With r2SCAN+D3(BJ)-ATM, we obtain for tetragonal Cu2S (+1% uniaxial strain along [110]) a calculated VBM–CBM gap of 0.9 eV. As measured, unstrained Cu2S (chalcocite, orthorhombic) has a band gap of 1.2 eV (direct). With PBEsol, we obtain for a two-dimensional crystal of BiSbSeTe2 a calculated VBM–CBM gap of 0.7 eV. With HSE06@PBE, we obtain for CdZn2Se3 (No. 9) a calculated VBM–CBM gap of 1.7 eV. Calculations on GaAl2BN4 (No. 187) with r2SCAN+D4 yield a calculated VBM–CBM gap of 2.1 eV. With HSE06@PBE, we obtain for ordered Sn0.25Si0.75O2 (No. 12) (-2% biaxial strain in the (010) plane) a calculated VBM–CBM gap of 5.6 eV. Calculations on Ti3Mo3C2N4 (P-3m1) (on the lattice of Hf3Mo3C2N4) with r2SCAN+D3(BJ)-ATM yield a calculated VBM–CBM gap of 0.0 eV. With PBEsol, we obtain for MnFePtNi9 (No. 156) (-1.6% biaxial strain in the (0001) plane) a calculated VBM–CBM gap of 0.0 eV. With PBE+D3(BJ), we obtain for NaAlSi (No. 129) (+1% biaxial strain in the (110) plane) a calculated VBM–CBM gap of 0.0 eV. As measured, unstrained NaAlSi (P4/nmm) has a band gap of 0 eV (a metal, no gap). Calculations on NbW2ReTe8 (No. 25) with HSEsol yield a calculated VBM–CBM gap of 1.0 eV. Calculations on Cs3Rb3O2Br2 (Fmmm) (+3% biaxial strain in the (001) plane) with PBE0@PBE yield a calculated VBM–CBM gap of 2.2 eV. With LDA, we obtain for ordered Sc0.5In0.5N (No. 12) a calculated VBM–CBM gap of 1.3 eV. With PBE0@PBE, we obtain for Ga2Ge4O11 (P-1) a calculated VBM–CBM gap of 4.6 eV. With HSE06, we obtain for CuAgCr2Ti2S8 (Imm2) a calculated VBM–CBM gap of 0.4 eV. With HSE06, we obtain for AgH2N (No. 82) a calculated VBM–CBM gap of 1.2 eV. Calculations on SrPbTi2O6 (I4mm) with r2SCANh yield a calculated VBM–CBM gap of 3.0 eV. When Pb0.5Sr0.5TiO3 (alloy) is measured, the optical gap is 3.55 eV (film). With PBEsol, we obtain for AuAg2 (No. 139) a calculated VBM–CBM gap of 0.0 eV.